Computed values

La₂ScAlS₆ (P2₁/c), temperature: 600 K / DFT-r2SCAN / frequency at which the normalised accumulated lattice thermal conductivity reaches 50% 49 cm-1 / frequency at which the normalised accumulated lattice thermal conductivity reaches 90% 238 cm-1
Ag₃TaS₄ (P-43m) / r2SCAN and r2SCAN+rVV10 (remark: signs depend on the cell's orientation) / ionic Pockels coefficient r41 -0.26 pm/V
Dy₂O₂S (P-3m1), temperature: 300 K / DFT-r2SCAN / lattice heat conductivity 16 W/(m·K) / lattice contribution to thermal conductivity in the isotopically pure limit 16 W/(m·K) / lattice thermal conductivity κ_L for 100 nm grains 8.8 W/(m·K) / phonon thermal diffusivity 7.4 mm²/s / isochoric volumetric heat capacity 2.14 MJ/(m³ K) / mode-heat-capacity-weighted average anharmonic linewidth as a percentage of frequency 1.1
Sr₂(NO₃)(OH)₃ (P-62m) / DFT-r2SCAN / main Raman peak position 54 cm-1 / area percentage of the strongest Raman peak 72 / Raman efficiency dS/dΩ of the most intense line 400 ×10⁻⁹ per cm per sr / summed Raman efficiency ΣS_i (all peaks) 560 ×10⁻⁹ per cm per sr / average electronic contribution to the dielectric constant 2.70
Ga₂Te₅ (Cmc2₁) / r2SCAN+SOC (remark: The undoped crystal's own electrons and holes change the coefficient by 10 μV/K or more up to 10¹⁹ per cm³ at 900 K, and the second set's often at heavier doping and lower temperature too. Those values hang on the gap, and on giving electrons and holes the same relaxation time. r2SCAN usually makes a gap too narrow. HSE06 gives these bands a gap of 1.12 eV) / n_i at 600 K 3e+16 per cm³ / n_i at 900 K 1.1e+18 per cm³
CaSc2HfO6 (R3) / DFT-r2SCAN / static relative permittivity 16.7
Cu₂HgSiTeS₃ (Cm) / DFT-r2SCAN / volume 21.3 Å³/atom
Bi(CO₃)F (P-62m), CB electrons / r2SCAN+SOC / thermopower S with 1e+18 carriers/cm³ at 900 K -716 μV K⁻¹ / thermopower S with 1e+19 carriers/cm³ at 900 K -518 μV K⁻¹ / thermopower S with 1e+20 carriers/cm³ at 900 K -323 μV K⁻¹ / thermopower S with 1e+21 carriers/cm³ at 900 K -147 μV K⁻¹
Mg3V2O8 (Cmce), at 600 K / DFT-r2SCAN / frequency at which the normalised accumulated lattice thermal conductivity reaches 50% 87 cm-1 / frequency at which the normalised accumulated lattice thermal conductivity reaches 90% 228 cm-1
MnSiO₃ (Pbcn), temperature: 300 K / r2SCAN+U / lattice thermal conductivity κ_L in the a direction 1.4 W/(m·K) / b-direction phonon thermal conductivity k_ph 1.2 W/(m·K) / lattice thermal conductivity along the c axis 4.2 W/(m·K)
Ag₂BeSiS₄ (I-4), CB electrons / r2SCAN+SOC / thermopower S with 1e+18 carriers/cm³ at 300 K -325 μV K⁻¹ / thermopower S with 1e+19 carriers/cm³ at 300 K -146 μV K⁻¹ / thermopower S with 1e+20 carriers/cm³ at 300 K -61 μV K⁻¹
CoMnAsO₆ (C2/c) / r2SCAN+U / root-mean-square displacement of Co along one axis at 0 K 0.038 Å / root-mean-square displacement of Mn along one axis at 0 K 0.034 Å / root-mean-square displacement of As along one axis at 0 K 0.032 Å / root-mean-square displacement of O along one axis at 0 K 0.050 Å
Zr₂Si (I4/mcm), temperature: 600 K / DFT-r2SCAN (remark: metallic, and in good metals electrons carry most of the heat; by r2SCAN, their part is 36 W/(m K) at 300 K; the lattice part leaves out scattering by electrons, so may be too high) / lattice heat conductivity 16 W/(m·K) / lattice contribution to thermal conductivity in the isotopically pure limit 17 W/(m·K) / lattice thermal conductivity κ_L for 100 nm grains 8.9 W/(m·K) / phonon thermal diffusivity 7.8 mm²/s / isochoric volumetric heat capacity 2.08 MJ/(m³ K) / mode-heat-capacity-weighted average anharmonic linewidth as a percentage of frequency 1.1
brannerite-type CdV₂O₆ (C2/m), temperature: 300 K / DFT-r2SCAN / κ-weighted median phonon group velocity for transport along the least conductive direction 1.9 km/s / median relaxation time τ of the heat carriers in the most thermally resistive direction 3.3 ps
YScCF2 (P3m1) / DFT-r2SCAN (remark: signs depend on the cell's orientation) / ionic Pockels coefficient r22 -2.14 pm/V / ionic Pockels coefficient r33 -0.79 pm/V / ionic Pockels coefficient r51 1.64 pm/V / ionic Pockels coefficient r13 0.80 pm/V
LaPtGe (I4₁md) / DFT-r2SCAN / relative volume increase due to zero-point motion 0.26 % of volume / average atomic volume at 300 K 23.27 Å³/atom / density ρ at T = 300 K 9.67 g/cm3 / bulk modulus without zero-point or thermal effects 107 GPa / K(T = 0 K) 106 GPa / K(T = 300 K) 103 GPa; vs experimental value: bulk modulus = 144 GPa (tetragonal, non-centrosymmetric ordered alpha-ThSi2 type, 300 K, high-pressure synchrotron powder XRD)
Sr₅(AsO₄)₃F (P6₃/m), mobile holes (h⁺) / HSE06+SOC (remark: The holes are so heavy that they may hop rather than move in bands, which the calculation assumes) / thermopower S with 1e+18 carriers/cm³ at 900 K 847 μV K⁻¹ / thermopower S with 1e+19 carriers/cm³ at 900 K 649 μV K⁻¹ / thermopower S with 1e+20 carriers/cm³ at 900 K 451 μV K⁻¹ / thermopower S with 1e+21 carriers/cm³ at 900 K 253 μV K⁻¹
BaGe₂O₅ (Cmce) / DFT-r2SCAN / elastic compliance S11 at 0 K 3.74 1/TPa / elastic compliance S22 at 0 K 4.39 1/TPa / elastic compliance S33 at 0 K 7.79 1/TPa / elastic compliance S12 at 0 K -1.05 1/TPa / elastic compliance S13 at 0 K -0.91 1/TPa / elastic compliance S23 at 0 K -1.05 1/TPa
TbB₃O₆ (Pbcn) / DFT-r2SCAN / root-mean-square displacement of Tb along one axis at 298 K 0.067 Å / root-mean-square displacement of B along one axis at 298 K 0.068 Å / root-mean-square displacement of O along one axis at 298 K 0.082 Å
Zr₂Pd₂GaSb (I-42d) / DFT-r2SCAN / mean phonon frequency ⟨ω⟩ for Zr atoms 171 cm-1 / mean phonon frequency ⟨ω⟩ for Pd atoms 149 cm-1 / mean phonon frequency ⟨ω⟩ for Ga atoms 154 cm-1 / mean phonon frequency ⟨ω⟩ for Sb atoms 144 cm-1
YNbN₂ (P6₃/mmc), mobile holes (h⁺) / HSE06+SOC / thermopower S with 1e+18 carriers/cm³ at 600 K 243 μV K⁻¹ / thermopower S with 1e+19 carriers/cm³ at 600 K 214 μV K⁻¹ / thermopower S with 1e+20 carriers/cm³ at 600 K 77 μV K⁻¹
MnTi₃V₂(PO₄)₆ (R3) / r2SCAN+U and HSE06 / C11 223 GPa / C12 103 GPa / C13 86.8 GPa / C33 177 GPa / C44 64.9 GPa / C14 -0.5 GPa
RbAgUSe₃ (Cmcm) / DFT-HSE06 / high-frequency dielectric constant ε_∞ 5.89 / refraction index 2.43 / double refraction 0.517 / reflectance in the transparent region below the gap 0.173 / electronic dipole polarizability 25.2 Å³ per formula unit
Pu₂O₂S (P-3m1) / r2SCAN+U and PBEsol+U / position of the strongest infrared absorption band 309 cm-1 / integrated IR intensity (strongest peak) 1837 km/mol / sum of IR intensities 4481 km/mol / maximum polar-mode LO frequency ω_LO 512 cm-1